Computed values

evGW0 from r²SCAN predicts that Sc2ZnSe4 spinel has a least direct gap by evGW0 of 1.72 eV. When it is measured, the band gap is 1.33 eV (powder, band-to-band photoluminescence peak).

evGW0 from r²SCAN predicts that SnF4 [I4/mmm] has a least direct gap by evGW0 of 8.47 eV.

evGW0 from r²SCAN gives TlCs3Cl4 [P4/mmm] a least direct gap by evGW0 of 7.17 eV.

evGW0 from r²SCAN predicts that Sn3GeO6 [R3] has a least direct gap by evGW0 of 4.75 eV.

evGW0 from r²SCAN predicts that K3BiO [Cm] has a least direct gap by evGW0 of 1.75 eV.

evGW0 from r²SCAN gives orthorhombic BaSi2 [Pnma] a least direct gap by evGW0 of 1.63 eV. Experiment gives BaSi2 (Pnma) a smallest direct gap of 1.39 eV (film, 500 nm, 295 K, direct absorption edge from photocurrent spectrum).

evGW0 from r²SCAN predicts that 1T-HfS2 [P-3m1] has a least direct gap by evGW0 of 3.27 eV.

evGW0 from r²SCAN predicts that HfCa3P2Se2 [R-3m] has a least direct gap by evGW0 of 1.84 eV.

evGW0 from r²SCAN gives PbO2 [I4/m] a least direct gap by evGW0 of 1.78 eV.

evGW0 from r²SCAN gives SnHgF6 [R-3] a least direct gap by evGW0 of 6.64 eV.

evGW0 from r²SCAN gives Al2Mg2LiPTe4 [C222_1] a least direct gap by evGW0 of 2.28 eV.

evGW0 from r²SCAN gives Hf3Sc4S12 [C2/m] a least direct gap by evGW0 of 3.21 eV.

evGW0 from r²SCAN predicts that InTlS2-III has a least direct gap by evGW0 of 2.25 eV. Experimentally, InTlS2 (layered, C2/c) has a smallest direct gap of 2.58 eV (10 K, absorption and reflection spectroscopy).

evGW0 from r²SCAN predicts that Zn2PBr [I-42d] has a least direct gap by evGW0 of 3.28 eV.

evGW0 from r²SCAN predicts that rutile GeO2 has a least direct gap by evGW0 of 4.78 eV. Experiment gives it a band gap of 4.68 eV (rutile, 10 K, optical absorption).

evGW0 from r²SCAN predicts that SrMg2As2 [P-3m1] has a least direct gap by evGW0 of 2.80 eV.

evGW0 from r²SCAN predicts that Zn4GeSiO8 [F-43m] has a least direct gap by evGW0 of 5.00 eV.

evGW0 from r²SCAN gives Ru2Se3S [P2_1] a least direct gap by evGW0 of 1.09 eV.

evGW0 from r²SCAN gives half-Heusler NiScSb a least direct gap by evGW0 of 1.68 eV.

evGW0 from r²SCAN gives BaGeF6 [R-3] a least direct gap by evGW0 of 11.94 eV.